DFT results

MgZnGe₂O₄ (space group Pm, monoclinic) (Pm atomic arrangement with 42% mixed pairs) was studied in MACE-MPA-0 (machine-learned potential), where its relative energy vs. the Pm ordering with 50% heteroatomic pairs equals -84.45 meV/atom.
lanthanum yttrium oxide (LaYO₃) (space group P3̄m1, trigonal) (+3.6% (0001) biaxial strain, out-of-plane dimension fixed) was studied in MACE-MPA-0 (machine-learned potential), where its strain energy equals 36.01 meV/atom and its half-trace of the in-plane stress tensor (compression negative) equals 9.723 GPa.
Pd3In (space group Pm-3m) was studied in revPBE, where its V/N equals 17 Å^3/atom.
Cs₂MnCuI₆ (space group P3̄m1, trigonal) was studied in PBE, where its ΔE_f equals -0.9 eV atom⁻¹.
Mn2PCl (space group P4mm) was studied in rev-vdW-DF2, where its V/N equals 19 Å^3/atom.
Within r2SCAN, ordered Ge₀.₄Sn₀.₆ (space group R3̄m, rhombohedral) is found to have an average DOS within approximately ±0.2 eV of the Fermi level of 0.138 states/eV per atom.
Within EDIP (force field), 51R-silicon carbide (space group R3m, rhombohedral) (biaxially strained by +0.5% in the (0001) plane) is found to have a strain energy of 0.816 meV/atom and a half-trace of the in-plane stress tensor (compression negative) of 2.513 GPa.
When Al2O3 (R-3c) is measured, the volume is 8.53 Å³/atom (diffraction). aluminium oxide (Al₂O₃) (space group Pnma, orthorhombic) was studied in PBE, where its V/N equals 8 Å^3/atom.
TiIrPb (space group P6̄2m, hexagonal) (at 2 GPa) was studied in PET-OMat-S (machine-learned potential), where its V/N equals 19 Å^3/atom.
Within PBE, Pb₄SSeTe₂ (space group Pm, monoclinic) (remark: doubtful: it includes the strain energy of another functional's geometry) is found to have a ΔE_f of -0.4 eV atom⁻¹.
Hf₂ZrS₅Te (space group P3m1, trigonal) (+2.4% (0001) biaxial strain, out-of-plane dimension fixed) was studied in PBE+D3(BJ), where its calculated band gap equals 0.0 eV.
Sr₂PbTiO₆ (space group Fm3̄m, cubic) was studied in r2SCAN (remark: doubtful), where its m_h* (harmonic average over directions) equals 1.176 m0.
When MnS (cubic, Fm-3m) is measured, the density is 3.99 g/cm³ (theoretical density). MnS (space group P63/mmc) was studied in PBEsol, where its density equals 5.388 g/cm^3, its mean nearest-neighbour distance equals 2.377 angstrom, its length of lattice vector a equals 3.302 angstrom, its lattice parameter c equals 5.678 angstrom and its mean S-site bond distance (CN = 6) equals 2.377 angstrom.
Within PBE+D3(BJ), HfSn₂S₃Se₃ (space group P3m1, trigonal) is found to have a calculated minimum direct energy gap of 1.149 eV.
Within LDA, monoclinic zirconium oxide (space group P2₁/c, monoclinic) (under uniaxial strain of +2% in the [001] direction) (remark: doubtful) is found to have a m_h* (harmonic average over directions) of 2.574 m0.
Within PET-OMat-S (machine-learned potential), KCuNbN₂ (space group P4̄m2, tetragonal) is found to have a lowest Γ-point phonon frequency excluding acoustic modes (imaginary reported as negative) of 64.94 1/cm.
Within PBE, HfNbN₂ (space group C2/m, monoclinic) (+2.4% axial strain along [100] at fixed cross-section) (remark: doubtful) is found to have a strain energy of 9.558 meV/atom.
Within PBEsol, hexagonal WC (space group P-6m2) (remark: without LO-TO splitting) is found to have a highest phonon wavenumber at q = 0 (without LO–TO splitting) of 623 1/cm.
Within PBE, Ag₃YBr₆ (space group Fm3̄m, cubic) (remark: doubtful: it includes the strain energy of another functional's geometry) is found to have a ΔE_f of -0.7 eV atom⁻¹.
Within PBE, KLaTi₂O₆ (space group Pmm2, orthorhombic) (at the lattice parameters of KLaZr₂O₆) is found to have an electron band mass of 1.63 m0.
Within PBE, Nb₅CrRu₁₀C₄ (space group P4/m, tetragonal) is found to have a net magnetic moment μ of 0.1 μ_B/atom.
Y₂Sc₂Al₃N₇ (space group R3̄m, rhombohedral) (biaxially strained by +3.6% in the (0001) plane) was studied in LAK, where its calculated minimum direct energy gap equals 2.044 eV.
Within PBEsol, ordered In₀.₅Al₁.₅O₃ (space group R3, rhombohedral) (biaxially strained by +1.5% in the (101̄0) plane) is found to have an electron band mass of 0.34 m0.
Within WC, Mo₃Al (space group Immm, orthorhombic) is found to have an average DOS within approximately ±0.2 eV of the Fermi level of 0.746 states/eV per atom and an avg. Fermi velocity v_F of 3.822 10⁵ m/s.
Within PBEsol, Ni4Si3Ge (space group Pm) (-2.4% biaxial strain in the (010) plane) (remark: doubtful) is found to have a strain energy of 6.650 meV/atom.
Within r2SCAN, NaBiTi2O6 (space group R3) (-0.8% uniaxial strain along [0001]) is found to have a mean transverse normal strain of 0.120 %.
When Ag2O (Pn-3m) is measured, the highest zone-centre phonon is 540 cm⁻¹ (powder, 300 K, far-infrared absorption). Within PBEsol, cuprite-type argentous oxide (remark: without LO-TO splitting) is found to have a highest phonon wavenumber at q = 0 (without LO–TO splitting) of 566 1/cm.
Within PBEsol, thallium tetrafluoroaluminate (TlAlF₄) (space group I4/mcm, tetragonal) (biaxially strained by +1.5% in the (110) plane) is found to have an out-of-plane strain normal to (110) of -0.222 %.
When unstrained SnO2 (rutile, P42/mnm) is measured, the highest zone-centre phonon is 782 cm⁻¹ (single crystal, B2g). rutile stannic oxide (space group P4₂/mnm, tetragonal) (biaxially strained by -1% in the (001) plane) was studied in PBE (remark: without LO-TO splitting), where its highest phonon wavenumber at q = 0 (without LO–TO splitting) equals 724 1/cm.
Ta₂Co₃Ga (space group P6₃/mmc, hexagonal) was studied in PBE, where its net magnetic moment μ equals 0.0 μ_B/atom.
Measurements on NiSi (Pnma) find a volume of 12.09 Å³/atom (diffraction). Within SevenNet-l3i5 (machine-learned potential), NiSi (space group Pmmn) (remark: doubtful: it relaxed to a cell whose proportions differ from the given one's by over 8%) is found to have a V/N of 12 Å^3/atom.
ZrPdPb2 (space group P4/nmm) was studied in PET-MAD-S 1.6 (machine-learned potential), where its incompressibility equals 71 GPa.